Simulation summary

compound & space group & case & functional & volume [Å³ per atom] & experimental value \\
\hline
SiGe5N8 & I-4 & +1% biaxial strain in the (001) plane & DFT-PBE & 11.4 & - \\
SiC & P63/mmc & - & PBE+D3(BJ) & 15.8 & SiC (R3m): volume = 10.34 Å³/atom (diffraction) \\
cubic Ga3Co20C6 & Fm-3m, No. 225 & - & DFT-PBE & 9.6 & - \\
orthorhombic Ti2N2O & Cmc2_1, No. 36 & uniaxially strained by -1.5% along [100] & vdW-DF & 16.9 & - \\
monoclinic CoMgO2 & P2_1/m, No. 11 & - & PBE+U & 9.7 & - \\
AlTa3C2 MAX phase & - & uniaxially strained by -1.5% along [0001] & DFT-r2SCAN & 13.1 & unstrained AlTa3C2 (P63/mmc): volume = 13.18 Å³/atom (293 K, diffraction) \\
tetragonal Al2NiRu & P4/mmm, No. 123 & uniaxially strained by +3.6% along [001] & DFT (LDA) & 12.4 & - \\
trigonal ScBP2 & P-3m1, No. 164 & P = 2.5 GPa & MACE-MPA-0 (machine-learned potential) & 14.8 & - \\
orthorhombic Al8Cu2Ni5Co & Cmmm, No. 65 & - & PET-OMat-S (machine-learned potential) & 12.2 & - \\
SnSi5C2 & Cm & -3% biaxial strain in the (001) plane & MACE-MPA-0 (machine-learned potential) & 16.0 & - \\
MgSiN2 & P-6m2 & - & MACE-MPA-0 (machine-learned potential) & 10.4 & - \\
TaSnS2Se2 & P3m1 & -0.8% biaxial strain in the (0001) plane & PBE+D3(BJ) & 21.6 & - \\
orthorhombic Sc2PBr2Cl & Pmmm, No. 47 & biaxially strained by -1% in the (010) plane & DFT-PBE & 24.5 & - \\
NbMo2 & P-3m1 & - & r²SCAN+rVV10 & 16.4 & - \\
GaAlO3 & Cm & +1.5% biaxial strain in the (001) plane & DFT-PBEsol & 10.2 & - \\
HfSSe & P3m1 & - & DFT (LDA) & 22.0 & - \\
trigonal Cd4SeTe3 & P3m1, No. 156 & - & DFT-PBEsol & 32.7 & - \\
rhombohedral GaInAs2 & R-3m, No. 166 & - & DFT-r2SCAN & 20.9 & - \\
orthorhombic CoLi2Cl4 & Cmmm, No. 65 & uniaxially strained by +1.5% along [010] & DFT-PBEsol & 18.0 & - \\
orthorhombic Al2InAs2Sb & Imm2, No. 44 & uniaxially strained by -1% along [001] & MACE-MPA-0 (machine-learned potential) & 27.1 & - \\
orthorhombic Ni9FeMn2 & Cmmm, No. 65 & biaxially strained by -1% in the (001) plane & DFT-PBEsol & 10.6 & - \\
hexagonal In2ZnCe2Li & P-6m2, No. 187 & - & PET-OMat-S (machine-learned potential) & 23.7 & - \\
monoclinic VNbMoSi6 & P2, No. 3 & - & SevenNet-l3i5 (machine-learned potential) & 13.7 & - \\
tetragonal InGaNSb & P4/mmm, No. 123 & - & PET-OMat-S (machine-learned potential) & 19.0 & - \\
rhombohedral GaS & R-3m, No. 166 & biaxially strained by -1.2% in the (0001) plane & r²SCAN+rVV10 & 21.2 & unstrained GaS (P63/mmc): volume = 21.57 Å³/atom (diffraction) \\
orthorhombic NbTi2ZrHfN5 & Imm2, No. 44 & uniaxially strained by -1% along [010] & DFT-r2SCAN & 10.7 & - \\
NbSe2F & Amm2 & - & SevenNet-l3i5 (machine-learned potential) & 28.3 & - \\
monoclinic MoWSe2Te2 & P2_1/m, No. 11 & biaxially strained by -0.8% in the (001) plane & PBE+D3(BJ) & 22.7 & - \\
tetragonal Mo4N3 & I4/mmm, No. 139 & P = 4 GPa & DFT-PBEsol & 10.6 & - \\
rhombohedral ScCuAsCl & R3m, No. 160 & - & PBE+D3(BJ) & 22.1 & - \\
Te & Pm-3m & +0.75% biaxial strain in the (110) plane & MS2 & 30.9 & unstrained Te (P3121): volume = 33.99 Å³/atom (diffraction) \\
rhombohedral Sn2Si3 & R-3m, No. 166 & - & MACE-MPA-0 (machine-learned potential) & 26.0 & - \\